Simulation summary

fluorite-type lutetium dihydride (space group Fm-3m), +1.5% biaxial strain in the (110) plane by DFT-PBEsol -> calculated E_gap 0.00 eV; vs measured: unstrained LuH2 (Fm-3m): band gap 0 eV (a metal, no gap)
CuPt-ordered GaAlAs2 (space group R3m), -1.5% uniaxial strain along [0001] by DFT-r2SCAN -> volume 22.6 Å³ per atom
Ta2Nb3C2N3 (space group Amm2) by MACE-MPA-0 (machine-learned potential) (remark: without LO-TO splitting) -> highest-frequency Γ mode without LO–TO splitting 556 1/cm
NbMo (space group R-3m) by TPSS -> density of electronic states g(E) within roughly 0.2 eV on either side of the Fermi level 0.878 states/eV per atom
ScAlN2 (space group R-3m) by revPBE -> E_f -1.32 eV atom⁻¹
antimony tritelluride, sheet by DFT-r2SCAN -> CBM depth below vacuum 4.17 eV
cubic strontium titanium oxide by MS2 -> calculated lowest direct band-gap energy E_dir 2.637 eV; vs measured: smallest direct gap 3.75 eV (perovskite, ellipsometry)
6H-SiC (space group P63mc), started as P63mc by DFT-r2SCAN -> E − E(Pmma) -905.8 meV/atom
In2Ga2AlN5 (space group Imm2), -1% biaxial strain in the (001) plane by MACE-MPA-0 (machine-learned potential) -> energy difference ΔE with respect to the unstrained lattice 1.536 meV/atom, average in-plane stress (σxx + σyy)/2 (tensile > 0) -1.925 GPa
InGaP2 (space group P3m1), -1.5% biaxial strain in the (10-10) plane by GFN1-xTB (tight binding) -> volume 23.7 Å³ per atom
TaWNi6 (space group P-6m2), -2.4% biaxial strain in the (0001) plane by EAM (force field) -> energy difference ΔE with respect to the unstrained lattice 21.67 meV/atom, average in-plane stress (σxx + σyy)/2 (tensile > 0) -13.03 GPa
Pd6SiGe2 (space group P3), +1.6% biaxial strain in the (0001) plane by DFT-PBE -> volume 15.2 Å³ per atom
Sc2SeTe2, sheet, +2.4% uniaxial strain in its plane, at right angles to a shortest lattice vector, other dimensions held by DFT-PBEsol -> ⟨dNN⟩ 2.771 Å, thickness between the outermost atoms 6.565 Å, smallest first-neighbour distance of scandium 2.620 Å, first-shell Sc bond distance (max.) 3.029 Å
cuprite-type argentous oxide, -0.8% biaxial strain in the (110) plane by DFT-PBEsol -> volumetric mass density 7.394 g/cm3, ⟨dNN⟩ 2.037 Å, smallest first-neighbour distance of silver 2.036 Å, first-shell Ag bond distance (max.) 2.038 Å, ε⊥ (normal to the (110) plane) 1.653 %; vs measured: unstrained Ag2O (Pn-3m): density 7.14 g/cm³ (298 K)
HfSnO4 (space group Cm) by DFT-PBEsol -> calculated lowest direct band-gap energy E_dir 2.893 eV
YSc3GaN5 (space group R3m), on the lattice of YSc3InN5 by DFT-PBEsol -> ⟨dNN⟩ 2.279 Å, average of the 6 shortest interatomic distances from the Ga site 2.233 Å
Sn3S2Se (space group Immm) by optB88-vdW -> calculated E_gap 0.00 eV
PbSbAsO6 (space group P-31c), -1.2% biaxial strain in the (0001) plane by DFT (LDA) -> volume 13.2 Å³ per atom
CoCu (space group P-6m2), -1.6% biaxial strain in the (11-20) plane by SevenNet-l3i5 (machine-learned potential) -> energy difference ΔE with respect to the unstrained lattice 5.624 meV/atom, average in-plane stress (σxx + σyy)/2 (tensile > 0) -4.778 GPa
MgCd4Zn3O8 (space group Pm), -2.4% uniaxial strain along [001] by SevenNet-0 (machine-learned potential) -> energy difference ΔE with respect to the unstrained lattice 1.962 meV/atom, applied uniaxial stress (σ > 0 for tension) -1.762 GPa
CoPdGe2 (space group P21), -1% biaxial strain in the (001) plane by DFT-PBEsol -> calculated E_gap 0.00 eV
VMoS5 (space group I4mm) by DFT-PBE -> volume 30.5 Å³ per atom
CdHgSTe (space group P3m1) by DFT-PBEsol -> volume 29.4 Å³ per atom
Fe2CoNi (space group P4/mmm) by MACE-MPA-0 (machine-learned potential) (remark: without LO-TO splitting) -> highest-frequency Γ mode without LO–TO splitting 230 1/cm
PtPdSi (space group P3m1), on the lattice of PtNiSi by vdW-DF2 -> density of electronic states g(E) within roughly 0.2 eV on either side of the Fermi level 0.285 states/eV per atom
GeCSe4 (space group Cc) by HSE06@PBE -> calculated E_gap 2.00 eV
platinum dialuminide (space group I4/mmm), -3% biaxial strain in the (001) plane by DFT-PBE -> volume 14.7 Å³ per atom; vs measured: unstrained PtAl2 (Fm-3m): volume 17.20 Å³/atom (diffraction)
InVP2Cl2 (space group Pm), -1% biaxial strain in the (100) plane by rev-vdW-DF2 -> lattice constant a 4.564 Å, b lattice parameter 3.372 Å, unit-cell parameter c 8.135 Å, volumetric mass density 3.965 g/cm3, ⟨dNN⟩ 2.429 Å, smallest first-neighbour distance of chlorine 2.340 Å
HfZrSnSe6 (space group P3m1) by PBE+D3(BJ) -> volume 24.8 Å³ per atom
Mn2Rh2SbPb3 (space group Pm) by DFT-PBE -> density of electronic states g(E) within roughly 0.4 eV on either side of the Fermi level 0.567 states/eV per atom, maximum atom-resolved spin moment 3.529 μB
Hf3ZrN2 (space group Amm2), +2.4% uniaxial strain along [001], other dimensions held by DFT-PBEsol -> density of electronic states g(E) within roughly 0.2 eV on either side of the Fermi level 0.442 states/eV per atom, energy difference ΔE with respect to the unstrained lattice 9.451 meV/atom, applied uniaxial stress (σ > 0 for tension) 8.190 GPa
Li4SrSe2Cl2 (space group P4/mmm) by DFT-r2SCAN -> average electron effective mass 0.72 m₀